DFT results

1. c-Hf3N4: PET-OMat-S (machine-learned potential) V/N 11 Å3/atom [lab value: volume = 10.75 Å³/atom (diffraction)]
2. NbO4Sr2 [I4/mmm]: GGA-PBEsol incompressibility 141 GPa
3. MgZn2Zr [P4/mmm]: r²SCAN (remark: without LO-TO splitting) ω_max(Γ) 244 cm^-1
4. CaLa2O6Zr [R3]: revPBE0+SOC calculated band gap 6.8 eV
5. 3R-TaSe2 [R3m], at 4 GPa: r2SCAN+D3(BJ) volume change -7.154 %
6. chalcopyrite AgGaS2: MACE-MPA-0 (machine-learned potential) (remark: without LO-TO splitting) ω_max(Γ) 325 cm^-1 [lab value: highest zone-centre phonon = 368 cm⁻¹ (a transverse E mode)]
7. Ni5Ta [Cmmm]: HISS V/N 11 Å3/atom
8. BClN2Zn2 [C2/c]: GGA-PBEsol V/N 14 Å3/atom
9. ordered Sn2.5Ge0.5C2 [I-4]: HSE calculated minimum direct band gap 1.042 eV, reciprocal of the direction-averaged inverse hole effective mass 0.171 mₑ
10. VOCl [Pmmn]: rVV10 electronic DOS in a window of about ±0.4 eV centered on the Fermi energy 0.679 states/eV per atom, spin polarization near the Fermi level 99.96 %, highest spin moment of any atom 1.615 μ_B [lab value: ordered moment = 1.48 μB (orthorhombic, for V, 4 K)]
11. ordered In0.5Al0.5P0.125As0.875 [R3m]: r²SCAN wavenumber of the lowest-lying optical phonon at the Brillouin zone centre (negative if imaginary) 27.69 cm^-1
12. AlBN2 [P-4m2], at 5 GPa: HSE calculated minimum direct band gap 4.422 eV
13. Ba5P4 [Cmce], +1.5% biaxial strain in the (001) plane: r²SCAN (remark: without LO-TO splitting) ω_max(Γ) 364 cm^-1
14. InMgRh2 [Fm-3m]: SG4 (remark: without LO-TO splitting) ω_max(Γ) 290 cm^-1
15. GeSn3O8 [Pmmm]: r²SCAN wavenumber of the lowest-lying optical phonon at the Brillouin zone centre (negative if imaginary) 89.93 cm^-1, directionally averaged lattice thermal conductivity κL at 300 K 20.78 W m⁻¹ K⁻¹, average lattice thermal conductivity of the isotopically pure crystal at 300 K 21.45 W m⁻¹ K⁻¹
16. ScInN2 [P-3m1]: evGW@r2SCAN calculated minimum direct band gap 2.205 eV
17. Sr2ZnAl7 [P-4m2]: HSE calculated band gap 0.0 eV
18. ordered In0.75Al0.25As0.75P0.25 [Pmm2]: HSE average distance from As to its 4 nearest neighbors 2.599 Å
19. CGe3Pb3Sn [P3m1]: rMS-RPBEl electronic DOS in a window of about ±0.2 eV centered on the Fermi energy 0.266 states/eV per atom
20. AuNi2Si [P4/mmm], on the lattice of Ni2AuGa: WC average Fermi velocity 3.018 10⁵ m/s
21. ordered Cd0.5Hg0.5Se0.25Te0.75 [P3m1]: r²SCAN theoretical density 6.666 g/cm³, mean distance to the closest neighbouring atom 2.774 Å, lattice parameter a 4.574 Å, unit-cell parameter c 14.95 Å, average distance from the Hg site to its 4 nearest neighbors 2.804 Å
22. Ga2SeSi [I-42d]: HSE calculated band gap 1.8 eV
23. BaLaSi2Zn2 [P-3m1], -1% biaxial strain in the (0001) plane: HSE wavenumber of the lowest-lying optical phonon at the Brillouin zone centre (negative if imaginary) 73.70 cm^-1
24. BaC4Mg [Cmmm]: SCAN CBM effective mass 0.54 mₑ